Simulation summary

[PET-OMAD-S (machine-learned potential)] B2 RuTi in Pm-3m, -2.4% (001) biaxial strain, out-of-plane dimension fixed: strain energy = 27.15 meV per atom, mean in-plane stress (negative in compression) = -13.59 GPa
[PBEsol] defect chalcopyrite In2CdSe4 in I-4: atomic volume = 28.2 Å^3/atom
[r2SCAN] PaCl4 in I41/amd, with the lattice vectors of PaBr4: total magnetic moment per atom = 0.20 μB/atom
[r2SCAN] Pt6TiSi2 in P-6: atomic volume = 15.0 Å^3/atom
[WC] Pb3STe2 in P-3m1: calculated minimum direct energy gap = 0.647 eV
[PBEsol] WSiC2 in P3m1: electronic density of states near the Fermi level (within about 0.4 eV) = 0.360 states/eV per atom
[PBEsol] rutile MgF2, (001) in-plane biaxial strain of -1.2%: a = 4.570 Å, lattice parameter c = 3.080 Å, crystallographic density D_x = 3.217 g/cm^3, mean nearest-neighbour (NN) spacing = 1.962 Å, shortest Mg–X distance (X in the first shell) = 1.962 Å, largest Mg–ligand distance in the first coordination shell = 1.996 Å; vs experiment: unstrained MgF2 (sellaite, P42/mnm): density 3.1 g/cm³; unstrained MgF2 (tP6, P42/mnm): a = 4.62 Å
[SevenNet-0 (machine-learned potential)] Hf2ZrGeO8 in Pmm2: ΔE_f = -2.89 eV per atom
[HSE06@PBE] AlInYN3 in Imm2: calculated minimum direct energy gap = 2.422 eV
[PBE+D3(BJ)] MoSSe in P63mc: crystallographic density D_x = 6.234 g/cm^3, mean nearest-neighbour (NN) spacing = 2.443 Å
[PBE] ordered Hf0.6Zr0.4N in R-3m, (0001) in-plane biaxial strain of +1%: electronic density of states near the Fermi level (within about 0.2 eV) = 0.333 states/eV per atom, strain energy = 3.123 meV per atom, mean in-plane stress (negative in compression) = 4.199 GPa
[PBE+U] SnCrO4 in P21/c: largest single-site spin moment (m_max) = 0.000 μ_B
[r2SCAN] ZrGeO4 in R-3m, [1-100], [0001] shear strain component = +2.4%: strain energy = 0.730 meV per atom, shear stress σ_s = 0.371 GPa
[LDA] beta-SiC, +1.2% strain applied along the [001] axis: lowest q = 0 optical phonon frequency ν_opt (minus sign if imaginary) = 792.4 cm⁻¹
[HSE06] Sn2CuSbCl8 in P4mm: calculated minimum direct energy gap = 1.274 eV
[PBE] Sc2AgNaTe4 in P4/mmm: atomic volume = 26.9 Å^3/atom
[PBE+U] Mn3AgRb2F12 in R-3m: atomic volume = 16.5 Å^3/atom
[SevenNet-0 (machine-learned potential)] NbTiO4 in Cmmm, (001) in-plane biaxial strain of +1%: strain energy = 2.252 meV per atom, mean in-plane stress (negative in compression) = 3.153 GPa
[PBE+D3(BJ)] SnZnO2 in P4mm: directional harmonic mean hole mass ⟨1/m_h*⟩⁻¹ = 1.166 m0
[revPBE+D3] CdBi2Se4, sheet, on the lattice of PbBi2Se4: ionization potential = 5.89 eV
[SCAN] PbSi3C4 in R3m (remark: doubtful: it includes the strain energy of another functional's geometry): ΔE_f = 1.13 eV per atom
[HSE06@PBE] α-PbF2 in Pnma, +1% (010) biaxial strain, out-of-plane dimension fixed: calculated minimum direct energy gap = 5.799 eV; vs experiment: unstrained PbF2 (Fm-3m): band gap 5.84 eV (298 K, reflectance)
[HSE03] ordered Zr0.25Ti0.75O2 in C222, +2.4% (010) biaxial strain, out-of-plane dimension fixed: calculated minimum direct energy gap = 3.331 eV
[HSE06@PBE] ilmenite-type NbLiO3 in R-3: calculated minimum direct energy gap = 5.910 eV; vs experiment: NbLiO3 (R3c): smallest direct gap 3.9 eV (single crystal, 298 K, direct transition)
[PBE+D3(BJ)] ordered W0.75Mo0.25S2 in P-6m2: a = 3.152 Å, lattice parameter c = 24.23 Å, crystallographic density D_x = 7.199 g/cm^3, mean nearest-neighbour (NN) spacing = 2.405 Å, shortest Mo–X distance (X in the first shell) = 2.399 Å, largest Mo–ligand distance in the first coordination shell = 2.399 Å
[MACE-MPA-0 (machine-learned potential)] Ti6GaAlC2 in P4/mmm: atomic volume = 14.2 Å^3/atom
[PBE] FeMoPPb in Pm: average distance from the Pb site to its first coordination shell = 2.934 Å
[HSE06] ordered Ba0.5Ca0.5RuO3 in I-42m, with the lattice vectors of SrCaRu2O6: calculated bandgap = 0.00 eV
[MACE-MPA-0 (machine-learned potential)] ordered Sn0.375Si0.125Ge0.5 in Cm, (001) in-plane biaxial strain of +1%: atomic volume = 27.7 Å^3/atom
[PBE] Re2TaS5Se, 2D sheet, uniaxial ΔL/L_0 = -1.2% along the in-plane direction orthogonal to a shortest lattice vector: a = 3.235 Å, lattice constant b = 16.79 Å, mean nearest-neighbour (NN) spacing = 2.413 Å, thickness between the outermost atoms = 3.286 Å, shortest Se–X distance (X in the first shell) = 2.539 Å, largest Se–ligand distance in the first coordination shell = 2.542 Å
[r2SCAN] Ta2Zn4O9 in P-3c1, (0001) in-plane biaxial strain of -1.5%: atomic volume = 10.8 Å^3/atom
[LDA] CaMoSe2Cl in I-4m2: crystallographic density D_x = 4.376 g/cm^3, mean nearest-neighbour (NN) spacing = 2.518 Å, a = 3.870 Å, lattice parameter c = 16.69 Å, mean bond length between the Se site and its 2 nearest neighbours = 2.371 Å